DFT results

When Ta substituting for Hf in HfNbSnS6 (P3m1) (1 in 4) is calculated with r2SCAN+D3(BJ), the density of states within about 0.4 eV of the Fermi level is 0.304 states/eV per atom. When trigonal CdTi5Y3Si6 (P31m, no. 157) is calculated with r2SCAN, the density of states within about 0.4 eV of the Fermi level is 0.483 states/eV per atom, the spin polarisation near the Fermi level is 12.68 % and the largest spin moment on one atom is 0.742 μB. When tetragonal VNbTa2Se16 (I422, no. 97) is calculated with AM05 (remark: doubtful: it includes the strain energy of another functional's geometry), the formation energy is -0.52 eV per atom. We ran PBEsol on trigonal lanthanum oxyselenide (La2O2Se) (P-3m1, no. 164) and found that its lattice constant a is 4.046 Å, its lattice constant c is 7.093 Å, its density is 6.421 g/cm³, its mean distance to the nearest neighbour is 2.531 Å and its shortest distance between two atoms is 2.388 Å. Experiment gives it a = 4.07, c = 7.124 Å (hexagonal La2O3 type). We ran PBEsol on tetragonal ordered Hf0.75Ti0.25O2 (I-42m, no. 121) and found that its static dielectric constant is 47.6. We ran LDA on Cl substituting for S (site 6 of 6) in monoclinic ordered W0.25Mo0.75S2 (Cm, no. 8) (12.5% Cl) and found that its calculated widest gap near the Fermi level is 0.605 eV and its calculated gap between filled and empty levels is 0.000 eV. When a neutral P-on-Al antisite (site 8 of 8) in monoclinic Al12P9Sb2As (Cm, no. 8) (24-atom cell, from the pure elements) is calculated with PBE, the formation energy is 2.91 eV. We ran HSE06 on monoclinic SnHfS4 (P2/m, no. 10) and found that its calculated band gap is 0.85 eV. We ran HSE06@PBE on rhombohedral NbBiC2 (R3m, no. 160) and found that its calculated band gap is 0.88 eV. When a neutral Zr vacancy in Hf2ZrMoPb2 (C2/m) (36-atom cell) is calculated with PBEsol, the density of states within about 0.4 eV of the Fermi level is 0.635 states/eV per atom. We ran PBE on Ru substituting for Co (site 4 of 6) in Fe6Co6PtNi (P4mm) (16.7% Ru) and found that its density of states within about 0.4 eV of the Fermi level is 0.948 states/eV per atom, its spin polarisation near the Fermi level is -44.38 %, its net spin moment of the cell is 25.81 μB and its largest spin moment on one atom is 2.795 μB. We ran PBEsol on monoclinic Zn2Na2S3 (P21/c, no. 14) and found that its calculated band gap is 2.05 eV. When Zn2Na2S3 (C2/c) is measured, the band gap is 3.6 eV (powder, diffuse reflectance). When a neutral Mg-on-Zn antisite in tetragonal ordered Mg0.5Zn0.5O (P-4m2, no. 115) (64-atom cell, from the pure elements) is calculated with r2SCAN, the formation energy is -2.38 eV. When orthorhombic ordered Mg0.25Cd0.25Zn0.5O (010) (Amm2, no. 38) (11.8 Å film) is calculated with PBEsol, the surface energy is 2.40 J/m². We ran HSE06@PBE on a nanosheet of GST124 (GeSb2Te4) (remark: doubtful: the step to a band edge, which was taken from another method's bands, may not hold here) and found that its electron affinity is 4.08 eV. When a thin film exposing the (100) face of indium (In) (about 8 Å thick) is calculated with LDA, the calculated band gap is 0.00 eV. When the (100) facet of orthorhombic copper diselenide (CuSe2) (Pnnm, no. 58) (12.7 Å film) is calculated with PET-OMat-S (machine-learned potential), the surface energy is 0.39 J/m². When orthorhombic PtCoGeSi (100) (Pmn21, no. 31) (7.0 Å film) is calculated with optB86b-vdW, the work function is 4.91 eV. We ran PBE+D3(BJ) on the (001) surface of RbSO2F (P21/m) (20.4 Å film) (remark: doubtful: it includes the strain energy of another functional's geometry) and found that its surface energy is 0.17 J/m². When rhombohedral ZrHgS3 (11-20) (R-3c, no. 167) (6.6 Å film) is calculated with WC, the electron affinity is 5.24 eV. We ran PBE on orthorhombic SnNiCu2 (001) (Cmcm, no. 63) (4.3 Å film) and found that its surface energy is 0.96 J/m². We ran LDA on rhombohedral ordered CdS0.5Te0.5 (11-20) (R3m, no. 160) (4.4 Å film) and found that its electron affinity is 3.69 eV. When orthorhombic NiCoFe2 (110) (Pmmm, no. 47) (8.1 Å film) is calculated with LDA (remark: doubtful: it includes the strain energy of another functional's geometry), the surface energy is 3.06 J/m². We ran PBEsol on monoclinic TaBiBa2O6 and found that its lattice constant a is 10.40 Å, its lattice constant b is 6.009 Å, its lattice constant c is 6.088 Å, its density is 8.128 g/cm³, its mean distance to the nearest neighbour is 2.160 Å and its β of the conventional cell is 125.2 °.